DFT results

We ran r²SCAN on BeCdZn2S4 in R3m and found that its volume is 19.6 Å³ per atom. We ran GGA-PBEsol on PtSeO4 in I-4 and found that its volume is 13.4 Å³ per atom. We ran r²SCAN on VW in P-3m1 (3 + 3 superlattice) and found that its volume is 14.6 Å³ per atom. When C15 TaV2 in Fd-3m (-0.8% biaxial strain in the (111) plane) is calculated with HSE, the volume is 14.7 Å³ per atom. Experimentally, unstrained TaV2 (Fd-3m) has a volume of 15.29 Å³/atom (diffraction). We ran r²SCAN on calcium peroxide in Immm and found that its volume is 12.8 Å³ per atom. When MnPdNi2 in P4/mmm is calculated with r²SCAN, the volume is 12.5 Å³ per atom. We ran PET-MAD-S 1.6+D3(BJ) (machine-learned potential) on In3Al2P5 in Imm2 and found that its volume is 23.1 Å³ per atom. We ran GGA-PBEsol on InGa2AlSb4 in I-4 (+1% uniaxial strain along [110]) and found that its volume is 30.2 Å³ per atom. We ran SevenNet-l3i5 (machine-learned potential) on Cs2SrPb2Se4 in C2/m and found that its volume is 38.9 Å³ per atom. We ran r²SCAN on sodium nitrite in Imm2 and found that its volume is 13.0 Å³ per atom. Experiment gives it a volume of 13.92 Å³/atom (diffraction). When Ge4S2Se5Te in P3m1 is calculated with rVV10, the volume is 23.6 Å³ per atom. When half-Heusler NbRuSb in F-43m is calculated with optB88-vdW, the volume is 20.0 Å³ per atom. When Cu2SiO3 in Cmc21 (+0.8% biaxial strain in the (100) plane) is calculated with r2SCAN+D3(BJ), the volume is 12.4 Å³ per atom. When K2PdH2 in I4/mmm is calculated with r²SCAN, the volume is 20.6 Å³ per atom. When LuAg2GaS4 in I-4 is calculated with r2SCAN+D3(BJ)-ATM, the volume is 23.3 Å³ per atom. When WMo2C3 in Cm is calculated with HSE12, the volume is 10.1 Å³ per atom. We ran revPBE0 on ZnCdTe2 in Cm and found that its volume is 32.6 Å³ per atom. We ran HISS+SOC on LaRu2SiGeN in I4mm and found that its volume is 16.3 Å³ per atom. We ran rVV10 on Sn3ZnO4 in Amm2 (-1% biaxial strain in the (001) plane) and found that its volume is 18.2 Å³ per atom. When Hf2PdTe6 in R-3 is calculated with DFT-LDA, the volume is 26.9 Å³ per atom. When calcium magnesium oxide in P4/nmm is calculated with r2SCAN+rVV10, the volume is 12.5 Å³ per atom. We ran r²SCAN on MgZrIrNi in F-43m and found that its volume is 15.8 Å³ per atom. When K2NiF4-type Ba2ZrO4 is calculated with DFT-LDA, the volume is 16.2 Å³ per atom. Experiment gives Ba2ZrO4 (I4/mmm) a volume of 17.16 Å³/atom (diffraction). We ran MS1 on HfNb2C3 in P-3m1 and found that its volume is 13.6 Å³ per atom. We ran AM05 on Cs3RbH4Se4 in P1 and found that its volume is 33.7 Å³ per atom. When gamma-indium sulfide is calculated with PET-MAD-S 1.6 (machine-learned potential), the volume is 23.1 Å³ per atom. Experiment gives In2S3 (R-3c) a volume of 21.83 Å³/atom (diffraction). We ran HSE on W3Nb2MoRu3Ni3 in P-1 and found that its volume is 14.0 Å³ per atom. We ran r²SCAN on CsRbCa2As2 in P4mm and found that its volume is 36.3 Å³ per atom. When ZrTaTi2 in Fm-3m is calculated with MACE-MPA-0 (machine-learned potential), the volume is 18.6 Å³ per atom. When MgSc2SnO6 in R3 (at 4 GPa) is calculated with r²SCAN, the volume is 11.2 Å³ per atom. We ran PET-OMat-S (machine-learned potential) on LaCoH6 in R-3m and found that its volume is 8.4 Å³ per atom. We ran GGA-PBEsol on V4InSiC2 in P-6m2 and found that its volume is 12.0 Å³ per atom.